Ba2CdF6 (space group P-3m1)
functional: r2SCAN meta-GGA
formation energy: -3.58 eV atom⁻¹

gamma-MoC (space group #187), biaxial ε_∥ = +2%, (10-10) plane
functional: WC
DOS near E_F (about ±0.2 eV): 0.225 states/eV per atom
mean Fermi speed: 5.294 10⁵ m/s

TaTi2Ru (space group #123)
functional: r2SCAN+rVV10
theoretical bandgap energy: 0.00 eV

CuHg2GaSe4 (space group #82)
functional: r2SCAN meta-GGA
formation energy: -0.42 eV atom⁻¹

AsSBr (space group #2)
functional: PET-OMat-S+D3(BJ) (machine-learned potential)
remark: doubtful: the cell is unstable against strain in DFT
incompressibility: 21 GPa

calcium ferrite-type SrIn2O4
functional: r2SCAN+D3(BJ)
average ε_∞: 4.184
polarization-averaged long-wavelength refractive index: 2.045

PbMg2ZnSe4 (space group #6)
functional: PET-MAD-S 1.6 (machine-learned potential)
volume per atom: 27.3 Å³/atom

Al2BAs3 (space group #44)
functional: HSE06 hybrid DFT
volume per atom: 19.5 Å³/atom

Pb2SnI6 (space group R-3m)
functional: r2SCAN meta-GGA
electron effective mass: 0.39 m0

TiVMoPt (space group #216)
functional: SCAN
formation energy: -0.62 eV atom⁻¹

CeHCl2 (space group P63/mmc)
functional: LDA+U+SOC
remark: doubtful: the run may have ended in a false, metastable or unconverged electronic or spin state
total magnetic moment per atom: 0.00 μB/atom

HfNiZn2 (space group #216)
functional: HSE06 hybrid DFT
formation energy: -0.27 eV atom⁻¹

Ge3Si6C (space group #160)
functional: PET-OMAD-S (machine-learned potential)
remark: without LO-TO splitting
top zone-centre optical mode: 727 cm^-1

Zr4GaZnC2 (space group #187)
functional: PET-OMAD-S (machine-learned potential)
VRH shear modulus G: 61.56 GPa
VRH-averaged elastic modulus E: 156.3 GPa
c11: 218.3 GPa
c12: 71.67 GPa
c13: 67.18 GPa
c33: 175.2 GPa

wurtzite AlP (space group #186), +2% biaxial strain in (0001), no Poisson relaxation
functional: HSE06 hybrid DFT
theoretical bandgap energy: 2.66 eV
experiment: unstrained AlP (zincblende, F-43m): band gap = 2.43 eV (300 K, indirect)

TiSi (space group P4/mmm), on the lattice of TiAl
functional: MS2
mean Fermi speed: 4.573 10⁵ m/s

ZrSc7Sb4 (space group #121)
functional: PET-OMat-S (machine-learned potential)
volume per atom: 23.5 Å³/atom

Ca3SnPb2Se6 (space group #12)
functional: WC
theoretical bandgap energy: 0.26 eV

CaMg2N2 (space group P-3m1), -2.25% uniaxial strain along [0001], other dimensions held
functional: DFT (PBEsol)
energy difference ΔE with respect to the unstrained lattice: 3.782 meV/atom
uniaxial tensile stress (negative in compression): -4.113 GPa

Mg4SSeTe2 (space group #156)
functional: HSE06 hybrid DFT
theoretical bandgap energy: 2.51 eV

BaRaCaTeO6 (space group F-43m)
functional: vdW-DF2
volume per atom: 16.3 Å³/atom

In2S3 (space group #44), +1% [100] uniaxial strain
functional: HSE12
theoretical bandgap energy: 2.22 eV
experiment: unstrained In2S3 (I41/amd): band gap = 2.1 eV

Mg2Cd3S3Te2 (space group R3m), +1.6% uniaxial strain along [11-20], other dimensions held
functional: DFT (PBEsol)
min. optical phonon freq. at Γ (imag. as negative): 24.30 cm^-1

H4NBr phase III
functional: rVV10
volume per atom: 11.1 Å³/atom
experiment: volume = 11.70 Å³/atom (diffraction)